First-principles data

At the GGA-PBE level, Ba3NiTa2O9 (P-3m1) shows an electronic permittivity of 5.36. According to r2SCAN0, B1 YS has a volume of 20.9 Å³/atom. When it is measured, the volume is 20.65 Å³/atom (diffraction). At the GGA-PBE level, spinel CdCr2Se4 (Fd-3m) (remark: of the electrons alone, at long wavelengths) shows a refractive index of 3.55 and a birefringence of 0.000. Measurements on it find a refractive index of 3.02 (spinel, 298 K). At the MS2 level, Ru2TiSi (Fm-3m) shows an energy of formation of -0.92 eV/atom. At the rVV10 level, tetragonal FeTe (P4/nmm) shows a lattice constant a of 3.775 Å and a lattice constant c of 6.534 Å. Measurements on it find a = 3.826, c = 6.292 Å (powder XRD). According to HSEsol, CsCl-type CsI (Pm-3m) has a bulk modulus of 12 GPa. Experiment gives it a bulk modulus of 12.2 GPa. At the PBE+D3 level, ilmenite-type MgSiO3 shows a calculated band gap of 6.09 eV. Experimentally, MgSiO3 (enstatite, Pbca) has a band gap of 8.8 eV (300 K, normal-incidence specular reflectance). At the r2SCAN+D4 level, stibiocolumbite (NbSbO4) shows a volume of 13.4 Å³/atom. In experiments on it, the volume is 13.47 Å³/atom (diffraction). According to evGW0, K3B6O10Br (R3m) (on the r2SCAN structure) has a calculated band gap of 8.93 eV. At the HSEsol level, Heusler Ru2MnSi (remark: in its own antiferromagnetic order) shows a net moment of 0.00 μB/atom. According to MS2, rutile (TiO2) has a volume of 10.4 Å³/atom. As measured, it has a volume of 10.41 Å³/atom (diffraction). At the GGA-PBE level, scacchite (MnCl2) shows an energy of formation of -1.11 eV/atom. In experiments on it, the formation enthalpy is -481.3 kJ/mol (hexagonal).